{"compound": "magnesium iridium zinc oxide (MgIrZn2O6)", "space_group": "R3, no. 146", "method": "r2SCAN", "density of states within about 0.2 eV of the Fermi energy [states/eV per atom]": 0.629}
{"compound": "intermetallic Mn4IrPdNi2", "space_group": "Cmmm, no. 65", "system": "under 10 GPa pressure", "method": "SCAN+rVV10", "density of states within about 0.2 eV of the Fermi energy [states/eV per atom]": 0.874, "spin polarisation of the electronic states near the Fermi level [%]": 18.05, "largest on-site spin moment [μ_B]": 3.213}
{"compound": "intermetallic Pt4Ni3", "space_group": "R3, no. 146", "system": "ferromagnetic order", "method": "PBEsol", "volume [Å³ per atom]": 13.2}
{"compound": "Ge5C7", "space_group": "Cm, no. 8", "method": "r2SCAN", "density of states within about 0.4 eV of the Fermi energy [states/eV per atom]": 0.164}
{"compound": "intermetallic Sc5MnPd4", "space_group": "P4/mmm, no. 123", "system": "AFM stacking of FM (001) layers", "method": "MS0", "remark": "doubtful", "largest on-site spin moment [μ_B]": 2.820}
{"compound": "Ag2HgSiS2Te2", "space_group": "Aem2, no. 39", "method": "r2SCAN", "average electron effective mass [m0]": 0.16}
{"compound": "intermetallic TaNiCo2", "space_group": "P4/mmm, no. 123", "method": "PBEsol", "avg. Fermi velocity v_F [10⁵ m/s]": 2.359, "largest on-site spin moment [μ_B]": 0.386, "magnetocrystalline anisotropy energy (positive for an easy axis) [meV per atom]": -0.001, "K_MCA (> 0 for an easy axis) [MJ/m³]": -0.015, "atomic orbital magnetic moment (most magnetic element) [μ_B]": 0.019}
{"compound": "BiN2F5", "space_group": "Immm, no. 71", "method": "GW (G0W0@HSE06)", "calculated direct band gap [eV]": 7.423}
{"compound": "barium iron oxide (BaFe4O7)", "space_group": "P6_3/m, no. 176", "system": "under uniaxial strain of +0.75% in the [1-100] direction", "method": "HSE12", "remark": "not the ground state", "largest on-site spin moment [μ_B]": 4.255}
{"compound": "tungsten vanadium carbide (WV2C)", "space_group": "Cmcm, no. 63", "method": "rev-vdW-DF2", "formation enthalpy [eV per atom]": -0.27}
{"compound": "Ag4Au5Zn", "space_group": "P2/m", "system": "-0.5% uniaxial strain along [100]", "method": "WC", "density of states within about 0.2 eV of the Fermi energy [states/eV per atom]": 0.273}
{"compound": "Y3CoScS7", "space_group": "P63", "method": "PBEsol", "density ρ [g/cm^3]": 4.111, "mean nearest-neighbor separation [Å]": 2.451, "lattice parameter along the a axis [Å]": 9.381, "c [Å]": 6.308, "average of the 4 shortest interatomic distances from the Sc site [Å]": 2.392}
{"compound": "alpha-silver antimony sulfide", "space_group": "C2/c, no. 15", "method": "HSE06@PBE", "calculated direct band gap [eV]": 2.317, "observed": "band gap = 1.7 eV (miargyrite)"}
{"compound": "silver cadmium aluminum telluride (AgCd2AlTe4)", "space_group": "I-42m, no. 121", "method": "TPSSh", "calculated electronic band gap [eV]": 1.64}
{"compound": "Au2CdGeTe4", "space_group": "Pmm2, no. 25", "method": "HSE06", "calculated electronic band gap [eV]": 0.00}
{"compound": "intermetallic Y5ScPt3Pd3", "space_group": "Imm2, no. 44", "method": "r2SCAN", "density of states within about 0.4 eV of the Fermi energy [states/eV per atom]": 0.567}
{"compound": "intermetallic Zr2CrAg", "space_group": "P4/mmm, no. 123", "method": "r2SCAN", "volume [Å³ per atom]": 18.5}
{"compound": "In8NAs7", "space_group": "R3", "method": "LDA", "remark": "doubtful: it includes the strain energy of another functional's geometry", "formation enthalpy [eV per atom]": -0.11}
{"compound": "Ba2VO3H", "space_group": "Immm, no. 71", "method": "PET-OMat-S (machine-learned potential)", "bulk modulus B [GPa]": 91}
{"compound": "copper tin oxide (CuSnO2)", "space_group": "C2/m, no. 12", "system": "(010) in-plane biaxial strain of -1.5%", "method": "rVV10", "largest on-site spin moment [μ_B]": 0.518, "energy relative to the unstrained structure [meV per atom]": 2.367, "mean biaxial stress (tension positive) [GPa]": -1.475}
{"compound": "intermetallic Au7Zn2", "space_group": "P-31m, no. 162", "method": "PBEsol", "volume [Å³ per atom]": 16.4}
{"compound": "pyrite-type GeN2", "system": "-3% axial strain along [111] at fixed cross-section", "method": "GW (G0W0@r2SCAN)", "calculated electronic band gap [eV]": 4.37}
{"compound": "TaMoCN", "space_group": "R-3m, no. 166", "method": "SevenNet-0 (machine-learned potential)", "formation enthalpy [eV per atom]": -0.50}
{"compound": "magnesium manganese tungsten oxide (Mg2MnWO6)", "space_group": "P2_1/c, no. 14", "system": "ferromagnetic order", "method": "r2SCAN", "lattice parameter along the a axis [Å]": 5.144, "length of lattice vector b [Å]": 5.317, "c [Å]": 9.290, "density ρ [g/cm^3]": 6.007, "mean nearest-neighbor separation [Å]": 1.958, "conventional unit-cell parameter β [deg]": 123.5}
{"compound": "C24H16S2", "space_group": "P2_1/c, no. 14", "system": "under 0.5 GPa pressure", "method": "rVV10", "volume [Å³ per atom]": 9.3, "observed": "C24H16S2 (P21/c) at ambient pressure: volume = 10.14 Å³/atom (293 K, diffraction)"}
{"compound": "HoAs2O4Cl", "space_group": "P4/mmm, no. 123", "method": "HSE06", "largest on-site spin moment [μ_B]": 3.951}
{"compound": "zirconium nickel silicide (ZrNiSi3)", "space_group": "Cmmm, no. 65", "method": "optB86b-vdW", "density of states within about 0.2 eV of the Fermi energy [states/eV per atom]": 0.211}
{"compound": "Ca2SnGeO6", "space_group": "I4/m, no. 87", "system": "lattice parameters set to Ca2TiGeO6 values", "method": "G0W0+BSE", "optical reflectance for 589 nm light [%]": 10.36, "n at 589 nm": 1.949}
{"compound": "scheelite-type rubidium perrhenate", "system": "+3% biaxial strain parallel to (100), zero out-of-plane strain", "method": "r2SCAN", "calculated direct band gap [eV]": 4.766}
{"compound": "intermetallic ZrMnPt2", "space_group": "Pmmm, no. 47", "method": "r2SCAN-L", "remark": "not the ground state", "density of states within about 0.4 eV of the Fermi energy [states/eV per atom]": 0.746, "largest on-site spin moment [μ_B]": 2.856}
{"compound": "Sc2Ag2Cu2MgIn", "space_group": "P-4m2, no. 115", "method": "r2SCAN+SOC", "volume [Å³ per atom]": 17.6}
{"compound": "yttrium scandium aluminum nitride (YScAl2N4)", "space_group": "I-4m2, no. 119", "method": "PET-MAD-S 1.6 (machine-learned potential)", "volume [Å³ per atom]": 10.9}